DFT results

* tetragonal Al3Ni4W [I4/mmm, #139], +1% uniaxial strain along [001]: DFT (PBEsol) calculated band gap E_g 0.00 eV
* MnFe6Ni7 [P4/mmm]: BEEF-vdW calculated band gap E_g 0.00 eV
* tetragonal PdTiSi [P4/nmm, #129]: hybrid DFT (HSE06) calculated band gap E_g 0.00 eV
* trigonal VInCsCl6 [P312, #149], spins parallel: DFT-LDA calculated band gap E_g 0.25 eV
* FeMnNi3 [Imm2]: hybrid DFT (HSE06) calculated band gap E_g 0.00 eV
* monoclinic Pt3CoW2Ti2Si8 [C2/m, #12]: DFT (PBEsol) calculated band gap E_g 0.00 eV
* monoclinic GaInRb2As2O [Cm, #8], at 3 GPa: DD-RSH-CAM calculated band gap E_g 2.15 eV
* orthorhombic Au5W [Cmmm, #65]: vdW-DF-cx calculated band gap E_g 0.00 eV
* hexagonal VTi3C2P2 [P-6m2, #187], P-6m2 order with 20% unlike pairs: hybrid DFT (HSE06) calculated band gap E_g 0.00 eV
* orthorhombic ordered MnAl1.5Ga1.5 [C222, #21], +1.2% biaxial strain in the (001) plane: hybrid DFT (HSE06) calculated band gap E_g 0.00 eV
* Ag4Tl4S6TeSe [P1]: DFT (PBEsol) calculated band gap E_g 0.00 eV
* tetragonal TiAlNaSe4 [I-4, #82]: hybrid DFT (HSE06) calculated band gap E_g 2.51 eV
* cubic BaZrO3 [Pm-3m], -1% biaxial strain in the (110) plane: HISS calculated band gap E_g 5.47 eV [experiment: unstrained BaZrO3 (perovskite, Pm-3m): band gap 5.0 eV (powder, optical spectroscopy)]
* C4H8N2O2Se [P-1], at 1.5 GPa: DFT-LDA calculated band gap E_g 2.19 eV
* triclinic C8H12P4 [P-1, #2]: HSE06+D3(BJ) calculated band gap E_g 2.98 eV
* monoclinic AsOF [P2_1, #4], -1% biaxial strain in the (010) plane: DFT-LDA calculated band gap E_g 3.57 eV
* triclinic ordered CuAl0.5Ga0.5S0.5Se1.5 [P1, #1]: hybrid DFT (HSE06) calculated band gap E_g 1.99 eV
* Pb6SiO8 [F-43m]: DFT (r2SCAN) calculated band gap E_g 2.59 eV
* orthorhombic Cr2B3 [Cmcm, #63]: hybrid DFT (HSE06) calculated band gap E_g 0.00 eV
* cubic SO2 [Fm-3m, #225]: vdW-DF3-opt2 calculated band gap E_g 0.00 eV
* orthorhombic Au3Pd4V [Fmmm, #69]: PBEsol+DMFT calculated band gap E_g 0.00 eV
* orthorhombic PtMo [Pmma, #51], +0.5% uniaxial strain along [100]: MS0 calculated band gap E_g 0.00 eV
* B-V2O5 [C2/c]: DFT (r2SCAN) calculated band gap E_g 1.56 eV [experiment: V2O5 (orthorhombic Pmmn): optical gap 2.11 eV (powder, 300 K, UV-vis diffuse reflectance)]
* hexagonal NiIr2Mo3 [P-6m2, #187]: hybrid DFT (HSE06) calculated band gap E_g 0.00 eV
* MoPt2-type Ni2V, +3% shear strain between [010] and [100]: hybrid DFT (HSE06) calculated band gap E_g 0.00 eV
* beta-MoGe2 [I4/mmm, #139], -0.8% uniaxial strain along [110]: DFT (r2SCAN) calculated band gap E_g 0.00 eV [experiment: unstrained MoGe2 (phase not stated): band gap 0 eV (metallic, no gap)]
* trigonal Pt2Co9Fe [P3m1, #156], +1% biaxial strain in the (11-20) plane: DFT (PBEsol) calculated band gap E_g 0.00 eV
* tetragonal SnF2 [P4/nmm, #129], on the lattice of PbF2: DFT (r2SCAN) calculated band gap E_g 3.45 eV
* monoclinic Pd4Zr2HfAs4 [Pm, #6], +1.5% uniaxial strain along [001]: mBEEF calculated band gap E_g 0.00 eV
* monoclinic La2C2N4ClF [Pm, #6]: hybrid DFT (HSE06) calculated band gap E_g 4.56 eV
* tetragonal PtCePO [P4/nmm, #129], at 4 GPa: revTPSS calculated band gap E_g 0.00 eV
* hexagonal BaNaAs [P-62m, #189]: hybrid DFT (HSE06) calculated band gap E_g 1.39 eV